PBEsol gives the magnesium indium gallium oxide MgInGaO<sub>4</sub> (R3m, No. 160) (-2% biaxial strain in the (0001) plane) a computed E<sub>g</sub>^dir of 2.329 eV.
PBEsol gives the barium lanthanum tantalum oxide Ba<sub>2</sub>LaTaO<sub>6</sub> (R-3, No. 148) (+0.8% uniaxial strain along [1-100]) (remark: doubtful: the cells may differ in a second way, such as a distortion that only some of them made, so their differences needn't come from the stated change) a computed E<sub>g</sub>^dir of 3.742 eV.
HSE06 gives the sodium lithium sulfide Na<sub>2</sub>LiS<sub>3</sub> (Cm, No. 8) a computed E<sub>g</sub>^dir of 2.987 eV.
As measured, Si (Cmcm) has a smallest direct gap of 1.51 eV (single crystal, optical absorption). HSE06 gives open-framework Si (Si24) (Cmcm) a computed E<sub>g</sub>^dir of 1.105 eV.
HISS gives TaIn<sub>2</sub>AsO<sub>8</sub> (Cmmm, No. 65) a computed E<sub>g</sub>^dir of 3.954 eV, a hole effective mass (harmonic mean over directions) of 1.774 m0, an isotropic shear modulus μ (Hill approximation) of 102.4 GPa, a Young's modulus (Voigt–Reuss–Hill average) of 266.3 GPa, a ν (Hill average) of 0.300 and a polycrystalline longitudinal elastic wave velocity v<sub>l</sub> of 6.929 km s⁻¹.
As measured, RbIO3 (R3m) has a band gap of 4.0 eV (powder). SCAN+rVV10 gives RbIO<sub>3</sub> (R3m, No. 160) a computed E<sub>g</sub>^dir of 2.760 eV.
HSE06 gives the indium gallium aluminum antimonide InGa<sub>3</sub>AlSb<sub>5</sub> (R3m, No. 160) (+1% biaxial strain in the (0001) plane) a computed E<sub>g</sub>^dir of 0.389 eV.
CAM-B3LYP predicts that Li2MgCdN2 (R3m) has a computed E<sub>g</sub>^dir of 4.454 eV.
DD-r2SCANH gives BSe (R-3m) (-0.8% biaxial strain in the (0001) plane) (remark: doubtful: the cell may not be fully relaxed) a computed E<sub>g</sub>^dir of 4.208 eV.
r²SCAN predicts that the gold sulfide AuS (C2/m, No. 12) has a computed E<sub>g</sub>^dir of 1.622 eV.
r2SCANh gives In<sub>4</sub>Se<sub>5</sub>S (Cm, No. 8) (-1.2% uniaxial strain along [010]) a computed E<sub>g</sub>^dir of 1.605 eV.
When InSe (rhombohedral, R3m) at ambient pressure is measured, the smallest direct gap is 1.35 eV. HSE06+D3(BJ) gives gamma-InSe (R3m, No. 160) (at 3 GPa) a computed E<sub>g</sub>^dir of 1.321 eV.
HSE06 gives Hg2Zn2S3Te (P3m1) (remark: doubtful: the run may have ended in a false, metastable or unconverged electronic or spin state) a computed E<sub>g</sub>^dir of 0.169 eV.
HISS gives Cd6S2Te3Se (P1) (on the lattice of Hg6S2Te3Se) a computed E<sub>g</sub>^dir of 1.853 eV.
DSH gives the hafnium tin oxide HfSnO<sub>4</sub> (Pmmm, No. 47) a computed E<sub>g</sub>^dir of 5.032 eV.
HSE06 predicts that CsTlBa2Br6 (R3) has a computed E<sub>g</sub>^dir of 5.317 eV.
LDA gives the rubidium sodium phosphide Rb<sub>2</sub>NaP (P6<sub>3</sub>/mmc, No. 194) (-0.75% biaxial strain in the (0001) plane) a computed E<sub>g</sub>^dir of 0.374 eV.
In the lab, BaZrS3 (Pnma) shows a band gap of 1.78 eV (powder, diffuse reflectance). r2SCAN+D3(BJ)-ATM gives the barium zirconium sulfide BaZrS<sub>3</sub> (R-3c, No. 167) a computed E<sub>g</sub>^dir of 1.271 eV.
HSE06 predicts that Al<sub>5</sub>N<sub>2</sub>P<sub>2</sub>As (Imm2, No. 44) has a computed E<sub>g</sub>^dir of 2.436 eV.
PBE0-1/3 predicts that beta-cristobalite AlPO4 (F-43m) has a computed E<sub>g</sub>^dir of 8.769 eV.
Experimentally, Al0.75Ga0.25N (alloy, wurtzite, P63mc) has a band gap of 5.25 eV (film, 300 K, deep-UV photoluminescence). B3LYP predicts that GaAl3N4 (P-43m) (+1.5% biaxial strain in the (111) plane, other dimensions held) has a computed E<sub>g</sub>^dir of 5.027 eV.
r²SCAN predicts that CdBe2S2Se (Imm2) (-1.6% uniaxial strain along [100]) has a computed E<sub>g</sub>^dir of 1.959 eV.
HISS gives Mg2AlGa3O8 (R-3m) a computed E<sub>g</sub>^dir of 6.435 eV.
HISS predicts that the copper cadmium gallium sulfide CuCdGaS<sub>3</sub> (Cm, No. 8) has a computed E<sub>g</sub>^dir of 2.029 eV.